DFT results

compound, symmetry, system, theory, remark, electron affinity (EA) [eV], lab value
CsSrCl3 (cesium strontium chloride), Cmcm, "(110) slab, 16.5 Å thick film", PBEsol, -, 1.92, -
LiBr, -, "(001) film, about 14 Å thick", PBE+D3(BJ), -, 1.58, -
PbBr2, P63mc, "sheet, 2 layers", HSE03, -, 4.15, -
LaCoO3 (lanthanum cobalt oxide), R-3c, "(11-20) slab, 5.4 Å thick film", r2SCAN, -, 4.44, -
AsSbCl3I3, -, nanosheet, revPBE, doubtful, 3.84, -
InGaSe2, R3m, "sheet, 2 layers", PBE0@PBE, doubtful, 3.81, -
HfSiC2, R3m, "(11-20) surface, 4.9 Å film", r2SCAN, -, 3.55, -
SC16 gallium(III) arsenide(110), -, 7.3 Å thick film, WC, "doubtful: the cells may differ in a second way, such as a distortion that only some of them made, so their differences needn't come from the stated change", 4.07, "GaAs (F-43m): electron affinity = 4.07 eV (single crystal, (110) face, photoelectric threshold minus gap)"
Ga3P2As(100), Imm2, 5.8 Å thick film, HSE06@PBE, -, 4.73, -
rock salt barium monoxide(110), -, 9.9 Å thick film, PBE+D4, -, 1.25, BaO (Fm-3m): electron affinity = 0.57 eV
MgZnCl4, C2/m, "sheet, 2 layers", LDA, -, 3.31, -
PbGeO3 (lead metagermanate), C2/m, "(001) slab, 20.1 Å thick film", r²SCAN+rVV10, -, 4.04, -
SnSi2(11-20), P3m1, "hydrogen-terminated film, 4.1 Å thick", PBE, -, 3.05, -
ordered Mg0.5Zn0.5O(10-10), R-3m, 4.3 Å thick film, PBEsol, -, 3.21, -
Y2Sc3N5, Immm, "(010) surface, 9.3 Å film", PBEsol, -, 3.27, -
ordered Hf0.25Zr0.75O2(010), Immm, 6.9 Å thick film, PBE, -, 3.48, -
hexagonal lanthanum oxysulfide(11-20), -, 8.0 Å thick film, WC, -, 1.46, -
HfSSe, -, nanosheet, r2SCAN, -, 5.08, -
CaCl2 (calcium chloride), -, "film with its surfaces parallel to the (111) planes, ca. 8 Å thick", PBE, -, 2.37, -
SnGeSSe, Pm, "nanosheet, 2 ML", rev-vdW-DF2, doubtful, 4.28, -
Cd2PbBr6, -, nanosheet, HSE06@PBE, -, 3.30, -
ordered MgCl1.5Br0.5(11-20), P-6m2, 8.6 Å thick film, LDA, -, 4.02, -
zinc-blende ZnS, F-43m, "(110) surface, 7.7 Å film", PBE, -, 3.68, "electron affinity = 3.8 eV ((110) face, photoemission ionisation energy minus band gap)"
BaCP2(10-10), R-3m, 7.5 Å thick film, PBE, -, 3.06, -